[DFT-r2SCAN] Nb-V-Rh compound NbV5Rh2 (space group P-4m2, #115): bulk modulus = 227 GPa
[DFT-r2SCAN] PrNiB4 (space group I4/mmm): bulk modulus = 188 GPa
[r2SCAN+U] Ca3Mn2Si3O12 (space group I41/a): bulk modulus = 149 GPa
[DFT-r2SCAN] PbCu2SiS4 (space group P3221): bulk modulus = 60 GPa
[r2SCAN+rVV10] AgIn2SbTe2 (space group I-4m2, #119): bulk modulus = 45 GPa
[DFT-r2SCAN] zirconium niobium ruthenium silicide Zr2NbRu5Si2 (space group P4/mbm, #127): bulk modulus = 230 GPa
[DFT-r2SCAN] cubic lanthanum aluminium oxide (space group Pm-3m, #221): bulk modulus = 212 GPa [lab value: LaAlO3 (rhombohedral perovskite, R-3c): bulk modulus = 177 GPa (XRD)]
[r2SCAN+rVV10] indium selenide In3Se2 (space group R-3m, #166): bulk modulus = 42 GPa
[DFT-r2SCAN] Ti-Ga-Sn compound Ti3Ga2Sn (space group Cmmm, #65): bulk modulus = 111 GPa
[DFT-r2SCAN] MnFeAl2 (space group Cmmm): bulk modulus = 119 GPa
[DFT-r2SCAN] Mn-Co-Al compound MnCo5Al4 (space group P4/mmm, #123): bulk modulus = 183 GPa
[DFT-r2SCAN] AgBiSCl2 (space group Cmcm, #63): bulk modulus = 42 GPa
[DFT-r2SCAN] K4CuV5O15Cl (space group P4, #75): bulk modulus = 42 GPa
[DFT-r2SCAN] Sr-La-In compound Sr3LaIn2 (space group Pmc21, #26): bulk modulus = 25 GPa
[DFT-r2SCAN] NaGe2N3 (space group Cmc21): bulk modulus = 152 GPa
[DFT-r2SCAN] Co-Pd compound Co2Pd (space group I4/mmm, #139): bulk modulus = 189 GPa
[r2SCAN+U] iron oxide Fe14O15 (space group P-1, #2): bulk modulus = 170 GPa
[DFT-r2SCAN] scandium rhodium germanide ScRh6Ge4 (space group P-6m2, #187): bulk modulus = 201 GPa
[DFT-r2SCAN] PdPt2F9 (space group C2): bulk modulus = 24 GPa
[DFT-r2SCAN] Y-Pd-Zn compound Y2PdZn3 (space group Pmm2, #25): bulk modulus = 80 GPa
[r2SCAN+rVV10] cesium manganese antimonide CsMnSb (space group P4/nmm, #129): bulk modulus = 22 GPa
[DFT-r2SCAN] Ta-Pd-Pt compound TaPdPt (space group Ama2, #40): bulk modulus = 241 GPa
[r2SCAN+rVV10] Nb2CSeS (space group P3m1): bulk modulus = 73 GPa
[DFT-r2SCAN] rhodium aluminum silicide Rh2Al8Si (space group C2/m, #12): bulk modulus = 126 GPa
[DFT-r2SCAN] Y-Mg-Sn compound YMg2Sn3 (space group Cmmm, #65): bulk modulus = 57 GPa
[DFT-r2SCAN] Ni8Rh2Zn (space group C2/m): bulk modulus = 211 GPa
[r2SCAN+U] copper chromium fluoride Cu2CrF6 (space group Pnnm, #58): bulk modulus = 48 GPa
[r2SCAN+U] BiMnGaO5 (space group Pbam): bulk modulus = 175 GPa
[DFT-r2SCAN] lanthanum bismuth tin oxide LaBiSnO6 (space group P-31c, #163): bulk modulus = 128 GPa
[r2SCAN+U] brownmillerite Ca2Cr2O5: bulk modulus = 140 GPa
[DFT-r2SCAN] strontium nickel copper silicide SrNiCuSi (space group P-3m1, #164): bulk modulus = 78 GPa
[DFT-r2SCAN] Sc-Rh-Pd-Zn compound Sc4Rh2PdZn (space group R-3m, #166): bulk modulus = 123 GPa